DFT results

Cr1 Fe1 In1 O4 (R3m); MS2; net magnetic moment: 1.07 μB/atom
Ir1 Si2 Ti1 (Pmc2<sub>1</sub>); TPSS; volume: 14.0 Å³/atom
Ge1 Li4 P4 Si1 (Amm2), on the lattice of Li4PbSiP4; GGA-PBEsol; density of states within about 0.2 eV of the Fermi level: 0.217 states/eV per atom
VWN2Se2 (P4/mmm); r2SCAN+rVV10 (remark: doubtful: the average over energy may be far from the value at the Fermi level itself, and can even change the other way); density of states within about 0.2 eV of the Fermi level: 0.397 states/eV per atom; spin polarisation near the Fermi level: 8.96 %
cubic CsPbF<sub>3</sub>, -2% biaxial strain in the (001) plane; r²SCAN; volume: 21.5 Å³/atom; vs expt.: unstrained CsPbF3 (Pm-3m): volume = 22.12 Å³/atom (diffraction)
VOBr, sheet; GGA-PBEsol; density of states within about 0.2 eV of the Fermi level: 0.783 states/eV per atom; spin polarisation near the Fermi level: 99.54 %; mean in-plane Young's modulus of the sheet: 93.74 N/m; largest spin moment on one atom: 1.469 μB
Hf1 Se4 V1 (P2/m), +1.5% biaxial strain in the (100) plane; PBE+D3(BJ); volume: 21.9 Å³/atom
ScSbSe2Te (R3m); PET-OMAD-S+D3(BJ) (machine-learned potential); volume: 24.6 Å³/atom
Pb3SSeTe (I4mm); GGA-PBEsol; calculated smallest direct gap: 0.388 eV
Cu3Au-type MnPt<sub>3</sub>, at 12 GPa; LDA; density of states within about 0.2 eV of the Fermi level: 0.896 states/eV per atom; mean Fermi velocity: 3.837 10⁵ m/s; spin polarisation near the Fermi level: 42.39 %; largest spin moment on one atom: 3.356 μB; vs expt.: MnPt3 (Pm-3m) at ambient pressure: ordered moment = 3.6 μB (for Mn, 77 K, neutron diffraction with magnetization)
Al3 As3 In1 Sb1 (Ima2); GGA-PBEsol; density: 4.388 g/cm³; mean distance to the nearest neighbour: 2.514 Å; lattice constant a: 8.346 Å; lattice constant b: 8.334 Å; lattice constant c: 11.80 Å; mean distance from the In site to its 4 nearest neighbours: 2.654 Å
ordered Ga<sub>0.75</sub>Al<sub>0.25</sub>P (Cm), +2% biaxial strain in the (010) plane, other dimensions held; r²SCAN; hole mass (harmonic mean over directions): 0.260 m_e; energy relative to the unstrained cell: 10.52 meV/atom; mean in-plane stress, positive in tension: 4.083 GPa
monoclinic GaAlO3 (C2/m), +0.8% uniaxial strain along [100]; HSEsol; calculated smallest direct gap: 5.333 eV; vs expt.: GaAlO3 (alloy, R-3c): band gap = 6.45 eV (film, XPS energy-loss onset)
Al1 As6 Ga5 (Cm); vdW-DF-cx; hole mass (harmonic mean over directions): 0.110 m_e
O2 Sn1 (Fd-3m); rigid-ion Morse (force field); volume: 29.0 Å³/atom; vs expt.: O2 Sn1 (P42/mnm): volume = 11.91 Å³/atom (diffraction)
SiGe (Cm); GFN1-xTB (tight binding); shear modulus (Hill average): 37.84 GPa; Young's modulus (Hill average): 97.54 GPa
Co2 O4 Ta1 (Imma); PET-OMat-S (machine-learned potential) (remark: without LO-TO splitting); highest zone-center phonon frequency: 609 cm-1
stannite Cu<sub>2</sub>ZnSnSe<sub>4</sub>; PET-OMAD-S+D3(BJ) (machine-learned potential); formation energy: -0.30 eV/atom; vs expt.: Cu2ZnSnSe4 (I-4): formation enthalpy = -392 kJ/mol, or -0.5079 eV/atom (calorimetry of direct synthesis from the elements)
Re2N3F3 (C2); PET-MAD-S 1.6 (machine-learned potential); volume: 12.7 Å³/atom
ordered Hf<sub>0.25</sub>Zr<sub>0.75</sub>N (C2/m), +1.6% uniaxial strain along [010]; r²SCAN; volume: 12.0 Å³/atom
C1 Ni1 Pb1 (F-43m); RPBE; density of states within about 0.2 eV of the Fermi level: 0.544 states/eV per atom; mean Fermi velocity: 5.363 10⁵ m/s
zinc blende GaBi; SCAN; calculated band gap: 0.00 eV
Se1 Sn1 (Fm-3m), on the lattice of GeSe; GGA-PBE; shear modulus (Hill average): 43.09 GPa; Young's modulus (Hill average): 114.2 GPa; elastic constant C11: 282.2 GPa; elastic constant C12: 22.19 GPa; elastic constant C44: 15.98 GPa; Poisson's ratio (Hill average): 0.325; vs expt.: unstrained Se1 Sn1 (Pnma): Young's modulus = 26.4 GPa (ultrasonic pulse echo); unstrained Se1 Sn1 (α, Pnma): shear modulus = 16 GPa, Poisson's ratio = 0.22
Au2 Cd1 Pt1 Zn4 (R-3m); PET-OMat-S (machine-learned potential); formation energy: -0.23 eV/atom
Ba2 O6 Pb1 Ti1 (P4/mmm); GGA-PBE; formation energy: -2.35 eV/atom
Br1 Mo1 Sb1 (P-6m2), at 3 GPa; LDA; density of states within about 0.2 eV of the Fermi level: 0.981 states/eV per atom
Cd1 La1 Pd1 (P-62m); GGA-PBEsol; density of states within about 0.2 eV of the Fermi level: 0.670 states/eV per atom
orthorhombic tridymite (SiO<sub>2</sub>) (C222<sub>1</sub>), -1.2% uniaxial strain along [100]; PBE+D2; calculated band gap: 5.53 eV; vs expt.: unstrained SiO2 (amorphous, fused silica): band gap = 9.0 eV (298 K)
yavapaiite-type BaMoP<sub>2</sub>O<sub>8</sub>, -0.8% biaxial strain in the (001) plane; GGA-PBEsol (remark: doubtful: differences from other cells or methods may come from unequal k-meshes, smearings or other settings); largest spin moment on one atom: 1.667 μB; vs expt.: unstrained BaMoP2O8 (monoclinic yavapaiite-type, C2/m): ordered moment = 1.42 μB (for Mo, 1.5 K, neutron powder diffraction)
Co3 Cu2 Pt3 (R3m); GGA-PBE; density: 13.86 g/cm³; mean distance to the nearest neighbour: 2.567 Å; lattice constant a: 2.681 Å; lattice constant c: 51.35 Å; mean distance from the Cu site to its 12 nearest neighbours: 2.632 Å
Ge2N2O (Cmc21); GGA-PBE; density: 4.399 g/cm³; mean distance to the nearest neighbour: 1.804 Å; lattice constant a: 9.434 Å; lattice constant b: 5.847 Å; lattice constant c: 5.181 Å; mean distance from the Ge site to its 4 nearest neighbours: 1.831 Å; vs expt.: a = 9.312, b = 5.755, c = 5.105 Å (time-of-flight neutron diffraction, on the paper's own axes)
As1 H1 Te3 (R-3); vdW-DF-cx; formation energy: 0.24 eV/atom